## cesium hexafluororhenate(IV) (Cs2ReF6) [No. 164]
CHGNet 0.3.0 (machine-learned potential) results
cell volume per atom: 20.3 Å3/atom

## Pd2CuSn [No. 123], at 4 GPa
r2SCAN+SOC results
cell volume per atom: 15.0 Å3/atom

## LiNbO3-type TiMnO3
DFT (LDA) results
remark: not the ground state
cell volume per atom: 10.2 Å3/atom
lab value: TiMnO3 (R-3): volume = 10.89 Å³/atom (diffraction)

## α-lithium antimonide, +1.2% biaxial strain in the (0001) plane
rSCAN results
cell volume per atom: 20.4 Å3/atom
lab value: unstrained Li3Sb (P63/mmc): volume = 19.88 Å³/atom (diffraction)

## SrCaIr3Rh [No. 160]
PET-OMat-S (machine-learned potential) results
cell volume per atom: 18.8 Å3/atom

## CrFe2AuN [P4/mmm]
PET-OMat-S (machine-learned potential) results
cell volume per atom: 11.7 Å3/atom

## Pt4Cu3Al [I4/mmm]
DFT-PBEsol results
cell volume per atom: 13.4 Å3/atom

## BaCaSr2Zn2Bi4 [No. 8], +1.5% biaxial strain in the (001) plane
PET-OMat-S (machine-learned potential) results
cell volume per atom: 35.2 Å3/atom